DFT results

21H-SiC, under biaxial strain of -3% in the (0001) plane by DFT (r2SCAN) -> calculated lowest direct bandgap 3.075 eV [measured: unstrained SiC (cubic, F-43m): smallest direct gap = 6.0 eV (300 K)]
Pb3Hg2S4Te in R3m by DFT-PBEsol -> average volume per atom 25 Å³ per atom
CdCr2VO6 in R3, under uniaxial strain of +3% in the [11-20] direction by hybrid DFT (HSE06) -> calculated E_gap 2.4 eV
La3Pd2Ge4 in C2/m, under uniaxial strain of +1% in the [010] direction by MACE-MPA-0 (machine-learned potential) -> average volume per atom 24 Å³ per atom
CsCl-type SrTe, external pressure of 3 GPa by rMGGAC -> calculated lowest direct bandgap 1.083 eV [measured: SrTe (Fm-3m) at ambient pressure: smallest direct gap = 3.6 eV (optical spectroscopy)]
Pu in I4/mmm by DFT-PBEsol -> S-wave velocity of the polycrystalline material 1.173 km s⁻¹, Debye temperature from elastic constants 145.5 K [measured: Pu (P21/m): Debye temperature = 207 K (polycrystal, from elastic constants, resonant ultrasound spectroscopy); Pu (alpha, P21/m): transverse speed of sound = 1.49 km/s (298 K)]
Sn2SiGeO8 in I-4m2 by DFT-PBEsol -> bulk modulus B 197 GPa
CsK2Au3C6 in C2/m by evGW0@r2SCAN -> calculated E_gap 3.9 eV
ordered Ta0.5Nb0.5WCo4 in P3m1, under uniaxial strain of -4.5% in the [1-100] direction by DFT-PBEsol -> average volume per atom 12 Å³ per atom
Cs2InCl5 in P4/mmm by DFT-PBEsol -> lowest Γ-point phonon frequency excluding acoustic modes (imaginary reported as negative) 36.55 cm⁻¹, mean electronic dielectric constant ε∞ 2.751, static refractive index n(0) averaged over directions 1.659
RbKNaSb in P-6m2 by SevenNet-l3i5 (machine-learned potential) (remark: without LO-TO splitting) -> top zone-centre optical mode 138 cm⁻¹
Zn4GeSb3 in Pm-3m by DFT (LDA) (remark: doubtful: it includes the strain energy of another functional's geometry) -> ΔEf 0.2 eV atom⁻¹